Q: What does hybrid DFT (HSE06) give for Ca2CdZnSe4 [R3m]?
A: The calculated bandgap is 2.11 eV.

Q: What does PBEsol+SOC give for InZrCu4 [F-43m, cubic]?
A: The calculated bandgap is 0.00 eV.

Task: estimate the hybrid DFT (HSE06) result for M'-lutetium tantalate [P2/c, monoclinic].
Answer: calculated bandgap 5.68 eV

Task: estimate the hybrid DFT (HSE06) result for LaTiAs2 [R-3m, rhombohedral].
Answer: calculated bandgap 0.00 eV

Experimentally, ZnS (4H, P63mc) at ambient pressure has a band gap of 3.85 eV.
Task: estimate the GW (G₀W₀@HSE06) result for 4H-zinc sulphide [P6_3mc, hexagonal] (under 2.5 GPa pressure).
Answer: calculated bandgap 4.06 eV

Task: estimate the r2SCAN+rVV10 result for HgZn4S4Te [R3m, rhombohedral].
Answer: calculated bandgap 0.33 eV

Task: estimate the GW (G₀W₀@PBEsol) result for PbZn4Te2Se3 [Cm, monoclinic].
Answer: calculated bandgap 1.82 eV

In experiments on BiSeI (Pnma), the band gap is 1.29 eV (powder, diffuse reflectance).
Task: estimate the rVV10 result for bismuth selenoiodide [P2_1/m, monoclinic].
Answer: calculated bandgap 1.05 eV